Simulation summary

Fe6AlGaGe4 (space group Immm) / PBEsol / volume 14 Å³ per atom
Si2CGe (space group P-4m2, #115), at p = 10 GPa / r²SCAN / volume 14 Å³ per atom
MgZn3S3Te (space group Pmn21) / HSE06 / volume 23 Å³ per atom
Ni-Ga-Mg-Al compound Ni6Ga4MgAl (space group I4/mmm, #139) / PBEsol / volume 12 Å³ per atom
stannite Cu2CdSnSe4 (space group I-42m) / r²SCAN / volume 25 Å³ per atom [expt.: volume 24.26 Å³/atom (diffraction)]
Cd3Be2SSe4 (space group R3m, #160) / HSE06 / volume 23 Å³ per atom
AlAsSiS (space group P3m1) / HSE06+D3(BJ) / volume 21 Å³ per atom
Ga3AlPAs3 (space group Amm2, #38) / GFN1-xTB (tight binding) / volume 23 Å³ per atom
ruthenium nickel palladium phosphide (Ru4Ni3PdP4) (space group P-43m, #215) / SevenNet-0 (machine-learned potential) / volume 14 Å³ per atom
lithium cadmium titanium oxide (Li2CdTiO4) (space group I-4, #82) / r2SCAN+D3(BJ) / volume 12 Å³ per atom
calcium thallium telluride (CaTl2Te4) (space group Cccm, #66) / PBEsol / volume 33 Å³ per atom
yttrium silicide (Y2Si) (space group Cmcm, #63) / r²SCAN / volume 26 Å³ per atom